Simulation summary

According to PET-OMat-S (machine-learned potential), CuPt-ordered Ga2AsSb (R3m) has a V/N of 26.9 Å³ per atom.
At the PET-OMAD-S (machine-learned potential) level, orthorhombic In$_2$GaP$_2$As (Imm2) shows a V/N of 24.5 Å³ per atom.
According to PBEsol, cubic Ba$_2$PrSbO$_6$ (Fm$\bar{3}$m) has a V/N of 15.6 Å³ per atom.
According to PBE, beta-NaFeO2-type magnesium silicon nitride has a V/N of 10.9 Å³ per atom.
According to PBE, LiFeSTe (P3m1) has a V/N of 20.3 Å³ per atom.
When SnTe (Fm-3m) is measured, the volume is 31.11 Å³/atom (diffraction). At the r²SCAN level, cubic tin monotelluride shows a V/N of 32.3 Å³ per atom.
According to MS2, PbGe (F-43m) has a V/N of 31.6 Å³ per atom.
According to MACE-MPA-0 (machine-learned potential), tetragonal RuCoSi$_2$ (P4/mmm) has a V/N of 11.6 Å³ per atom.